At the r2SCAN level, CsLa2O4Rb (No. 187) (-1.5% (0001) biaxial strain) shows a volume per atom of 20.0 Å3/atom. According to SCAN, AlCoIrTi (No. 216) has a volume per atom of 13.2 Å3/atom. At the r2SCAN level, ordered Ga0.5Al0.5N (No. 115) (+1.6% (001) biaxial strain) shows a volume per atom of 11.1 Å3/atom. At the BLYP level, AgF6Sb (No. 148) shows a volume per atom of 18.4 Å3/atom. When AgF6Sb (Ia-3) is measured, the volume is 14.70 Å³/atom (diffraction). According to r2SCAN, NbAuAg (Cmme) has a lattice constant a of 3.834 Å, a unit-cell edge length b of 4.204 Å, a unit-cell parameter c of 13.03 Å, a ρ_calc of 12.58 g/cc and a mean nearest-neighbour (NN) spacing of 2.845 Å. At the PBEsol level, Hf2MoTiN2 (Amm2) shows a mean density of states in a window of roughly ±0.2 eV centred on E_F of 0.539 states/eV per atom, an orientationally averaged unscreened plasma frequency of 3.550 eV and a mean ρ_0 × λ over crystal directions of 14.78 10⁻¹⁶ Ω m². At the HSE06 level, CrNi8V (No. 83) (+1.2% (001) biaxial strain) shows a theoretical bandgap of 0.00 eV. According to LDA, Fe4TaTi (No. 216) (using the HfTiFe4 cell parameters) has a mean density of states in a window of roughly ±0.2 eV centred on E_F of 1.342 states/eV per atom, a spin polarization P close to the Fermi level of -28.91 % and a maximum site-projected spin moment of 1.656 μB.